First-principles data

At the DFT (LDA) level, HfTiGe₂ [No. 38] shows a cell length a of 7.420 Å, a length of lattice vector b of 3.759 Å, a unit-cell edge length c of 4.718 Å, a mass density of 9.378 g/cm³ and a mean NN distance of 2.614 Å.
At the r2SCAN+D3(BJ) level, SnSSe [No. 186] shows a cell length a of 3.743 Å, a unit-cell edge length c of 12.13 Å, a mass density of 5.184 g/cm³ and a mean NN distance of 2.628 Å.
At the DFT-PBE level, Zr₆CN₅ [No. 12] (biaxial ε_∥ = +0.5%, (010) plane) shows a cell length a of 10.37 Å, a length of lattice vector b of 4.607 Å, a unit-cell edge length c of 6.562 Å, a mass density of 7.027 g/cm³, a mean NN distance of 2.301 Å and a shortest C–X distance (X in the first shell) of 2.294 Å.
At the DFT-PBE level, LaIrSi₃ [No. 107] shows a cell length a of 4.299 Å, a unit-cell edge length c of 9.891 Å, a mass density of 7.547 g/cm³ and a mean NN distance of 2.550 Å. When LaIrSi3 (I4mm) is measured, a = 4.278, c = 9.83 Å (diffraction).
At the DFT-PBEsol level, InGaP₂ [No. 156] (biaxial ε_∥ = -1.5%, (0001) plane) shows a cell length a of 3.927 Å, a unit-cell edge length c of 13.29 Å, a mass density of 4.612 g/cm³, a mean NN distance of 2.407 Å, a shortest In–X distance (X in the first shell) of 2.475 Å and a d_max from In to its first coordination shell of 2.539 Å.
At the DFT (LDA) level, WMo [No. 65] shows a cell length a of 3.128 Å, a length of lattice vector b of 4.427 Å, a unit-cell edge length c of 4.430 Å, a mass density of 15.15 g/cm³ and a mean NN distance of 2.710 Å.
According to PBE+D3(BJ), WSTe [No. 187] has a cell length a of 3.308 Å, a unit-cell edge length c of 12.94 Å, a mass density of 9.304 g/cm³, a mean NN distance of 2.569 Å, a shortest Te–X distance (X in the first shell) of 2.696 Å and a d_max from Te to its first coordination shell of 2.696 Å.
According to DFT-PBEsol, cinnabar CdTe has a cell length a of 4.527 Å, a unit-cell edge length c of 10.27 Å, a mass density of 6.563 g/cm³ and a mean NN distance of 2.836 Å. In experiments on CdTe (cubic, F-43m), the density is 5.86 g/cm³.
At the DFT-PBEsol level, Si6CGe5 [P3m1] shows a cell length a of 3.805 Å, a unit-cell edge length c of 18.72 Å, a mass density of 3.845 g/cm³, a mean NN distance of 2.275 Å, a shortest Si–X distance (X in the first shell) of 1.899 Å and a d_max from Si to its first coordination shell of 2.398 Å.
According to rev-vdW-DF2, Sn₃ZnO₄ [No. 8] has a cell length a of 5.538 Å, a length of lattice vector b of 4.181 Å, a unit-cell edge length c of 22.98 Å, a mass density of 6.061 g/cm³, a mean NN distance of 2.157 Å and a β (conventional cell) of 90.58 degrees.
According to DFT-PBEsol, LaYAl2O6 [I-42m] has a cell length a of 5.257 Å, a unit-cell edge length c of 7.538 Å, a mass density of 6.021 g/cm³ and a mean NN distance of 1.993 Å.
At the DFT-PBEsol level, MoSiC₂ [No. 186] shows a cell length a of 3.091 Å, a unit-cell edge length c of 11.12 Å, a mass density of 5.347 g/cm³, a mean NN distance of 1.925 Å, a shortest Si–X distance (X in the first shell) of 1.873 Å and a d_max from Si to its first coordination shell of 1.942 Å.
At the DFT-PBE level, Ga₃AlAs₄ [No. 38] (uniaxial [001] strain of -4.5%) shows a cell length a of 4.138 Å, a length of lattice vector b of 8.270 Å, a unit-cell edge length c of 10.98 Å, a mass density of 4.735 g/cm³, a mean NN distance of 2.478 Å and a shortest Ga–X distance (X in the first shell) of 2.483 Å.
At the DFT-PBEsol level, WMo3Ir2Pt2 [Pmm2] shows a cell length a of 4.433 Å, a length of lattice vector b of 5.471 Å, a unit-cell edge length c of 4.860 Å, a mass density of 17.56 g/cm³, a mean NN distance of 2.721 Å and a shortest Mo–X distance (X in the first shell) of 2.721 Å.
According to DFT (LDA), CsPbFBr₂ [No. 123] (uniaxial [110] strain of -2.25%) has a cell length a of 5.890 Å, a unit-cell edge length c of 4.640 Å, a mass density of 5.357 g/cm³, a mean NN distance of 2.856 Å, a shortest Br–X distance (X in the first shell) of 2.945 Å and a d_max from Br to its first coordination shell of 2.945 Å.
According to r2SCAN+D3(BJ), PtSTe [No. 156] (under 0.5 GPa pressure) has a cell length a of 3.822 Å, a unit-cell edge length c of 4.885 Å, a mass density of 9.533 g/cm³, a mean NN distance of 2.537 Å, a shortest S–X distance (X in the first shell) of 2.496 Å and a d_max from S to its first coordination shell of 2.496 Å.